At the vdW-DF3-opt1 level, ecandrewsite (ZnTiO3) shows a cell volume per atom of 10 Å³/atom.
According to GGA-PBEsol, a neutral Ag interstitial in ZnN6 (P1) (28-atom cell, Zn-rich) (remark: doubtful: it relaxed to a cell whose proportions differ from the given one's by over 8%) has a defect formation energy of 2.8 eV.
According to HSEsol, Cu3SbSe4 (I-42m, No. 121) (remark: doubtful: the average over energy may be far from the value at the Fermi level itself, and can even change the other way) has a near-Fermi-level density of states (DOS, window half-width ≈ 0.4 eV) of 0.124 states/eV per atom.
At the M05-2X level, a substitutional indium impurity at the lead site (InPb) (next to 6 Se) in Pb5S2Se3 (C2/m, No. 12) (1 of 15 replaced) (remark: doubtful) shows a total spin moment m_s of the cell of 0.500 Bohr magnetons and a max. atomic spin moment m_s of 0.154 Bohr magnetons.
At the HISS level, the (0001) surface of VMo6 (R-3m, No. 166) (6.3 Å thick film) (remark: doubtful: it includes the strain energy of another functional's geometry) shows an E_surf of 3.7 J/m².
According to GGA-PBEsol, Mo3PtSeS3Te4 (R3m, No. 160) has a computed energy gap of 0.0 eV.
At the r²SCAN+D4 level, CdHg4SSe4 (Imm2, No. 44) shows a cell volume per atom of 28 Å³/atom.
According to GGA-PBEsol, the (001) surface of YPdGa (Pnma, No. 62) (15.0 Å thick film) has a near-Fermi-level density of states (DOS, window half-width ≈ 0.2 eV) of 0.606 states/eV per atom.
At the SCAN level, a neutral Au vacancy (10-fold site) in Au7AgGa2Sb2 (I4/mmm) (24-atom cell, from the pure elements) (remark: doubtful: it includes the strain energy of another functional's geometry) shows a defect formation energy of 0.7 eV.
According to MACE-MPA-0 (machine-learned potential), a neutral Y vacancy in YAlN2 (P-4m2) (32-atom cell, from the pure elements) has a defect formation energy of 6.2 eV.
According to LDA, the (100) surface of LaSc2Ga2 (I4/mmm) (4.4 Å film) (remark: doubtful: it includes the strain energy of another functional's geometry) has an E_surf of 1.2 J/m².
According to r²SCAN, the (11-20) surface of NiCu3Al3 (R3m, No. 160) (4.0 Å thick film) has a near-Fermi-level density of states (DOS, window half-width ≈ 0.2 eV) of 0.590 states/eV per atom.
At the HSE06 level, the (110) surface of BaAu2 (I4_1/amd, No. 141) (4.7 Å thick film) shows a work function Φ of 2.6 eV.
At the r²SCAN level, V substituting for Sn in D019 Ti3Sn (P63/mmc) (1 in 6) shows a lattice parameter along the a axis of 5.859 Å, a unit cell dimension c of 4.743 Å, a mean dopant–neighbour distance over the 12 closest atoms of 2.836 Å and a relative change in volume per atom of -1.145 %.
At the r²SCAN level, perovskite CuSeO3 shows a lattice parameter along the a axis of 6.047 Å, a b of 7.255 Å and a unit cell dimension c of 5.341 Å. Experimentally, it has a = 5.966, b = 7.321, c = 5.28 Å (295 K, powder XRD, on the paper's own axes).
According to r²SCAN+SOC, LaRhAsF (P4/nmm) (remark: doubtful: the average over energy may be far from the value at the Fermi level itself, and can even change the other way) has a near-Fermi-level density of states (DOS, window half-width ≈ 0.2 eV) of 0.426 states/eV per atom.